First-principles data

- Ba4AsTe2I in I4/mmm: LAK directionally averaged hole effective mass (harmonic mean) 0.612 m_0
- cubic Pb2AlTaO6 in Fm-3m, #225: PBEsol directionally averaged hole effective mass (harmonic mean) 0.430 m_0, GH 97.83 GPa, Hill Young's modulus EH 250.2 GPa, elastic constant C11 297.8 GPa, elastic constant C12 133.8 GPa
- orthorhombic MgCd2Zn3Te6 in Pmm2, #25: HSE06 calculated energy band gap 2.0 eV
- trigonal Hf2CN4 in P-3m1, #164: HSE06 cell volume per atom 12 Å³/atom
- octafluoronaphthalene (C10F8), at 1 GPa: r²SCAN+D3(BJ) calculated energy band gap 3.2 eV
- NiAs-type MgS: PBEsol S-wave velocity of the polycrystalline material 4.159 km s⁻¹, θD from elastic constants 530.1 K
- tetragonal TaVIr2 in I4mm, #107: r2SCAN (remark: doubtful) configurational energy relative to the ordered P4/mmm structure containing 0% unlike pairs 10.87 meV per atom
- Ag2GeS3 in Cm: WC (remark: doubtful: it includes the strain energy of another functional's geometry) ΔE vs. Imm2 order 99.08 meV per atom
- monoclinic PtPdNi2SiGe3 in Pm, #6: r2SCAN distance from germanium to the closest atom in its first coordination shell 2.323 Å, largest Ge–ligand distance in the first coordination shell 2.771 Å
- Co2RuPd in P21/m: PET-OMat-S (machine-learned potential) GH 90.99 GPa, Hill Young's modulus EH 235.2 GPa, Poisson's ratio (Hill) 0.293, polycrystalline longitudinal sound velocity 5.447 km s⁻¹, S-wave velocity of the polycrystalline material 2.949 km s⁻¹, θD from elastic constants 417.7 K
- FeMnNi3 in Imm2: PBEsol DOS near EF (about ±0.2 eV) 1.315 states/eV per atom, spin polarisation in the vicinity of the Fermi level 7.14 %, largest on-site spin moment 2.606 Bohr magnetons
- LuLiSn2 in P4/nmm: PBEsol bulk modulus K 54 GPa
- tetragonal UAu2Si2 in P4/nmm, #129: r2SCAN (remark: not the ground state) ΔEf -0.3 eV per atom
- trigonal ZnBi2 in P-3m1, #164, +3.6% shear strain between [1-100] and [0001]: PET-OMat-S (machine-learned potential) (remark: doubtful: it relaxed to a cell whose proportions differ from the given one's by over 8%) E_strain -0.211 meV per atom, shearing stress 0.221 GPa
- trigonal Sc3TiSn2N2 in P3m1, #156, +1.6% biaxial strain in the (0001) plane, other dimensions held: PBEsol calculated energy band gap 0.0 eV
- rhombohedral TlSbF6 in R-3, #148: LDA cell volume per atom 14 Å³/atom
- Nb2CSb MAX phase in P63/mmc, #194: HSE06 DOS near EF (about ±0.2 eV) 0.414 states/eV per atom
- La2SnI2 in R-3m: rVV10 calculated smallest valence-to-conduction band gap at the same k-point 0.358 eV
- InSc2Al4N7 in R3m: r2SCAN directionally averaged hole effective mass (harmonic mean) 0.760 m_0
- VMoPd8 in P4/m, on the lattice of VMoNi8: PBEsol bulk modulus K 733 GPa
- Ti3Mo5 in P4/mmm, -1.2% biaxial strain in the (110) plane: HSE06 DOS near EF (about ±0.2 eV) 0.879 states/eV per atom, E_strain 2.429 meV per atom, avg. in-plane stress (+ = tension) -2.682 GPa
- monoclinic Pb5HgS6 in C2/m, #12, +1.6% biaxial strain in the (001) plane, other dimensions held: HSE06 calculated smallest valence-to-conduction band gap at the same k-point 1.562 eV, E_strain 4.163 meV per atom, avg. in-plane stress (+ = tension) 1.644 GPa
- monoclinic CoMnVS4 in Cm, #8, spins parallel: HSEsol net spin moment 0.4 μ_B/atom
- hcp Hf in P63/mmc: PET-MAD-S 1.6 (machine-learned potential) cell volume per atom 23 Å³/atom; vs experiment: volume 22.38 Å³/atom (diffraction)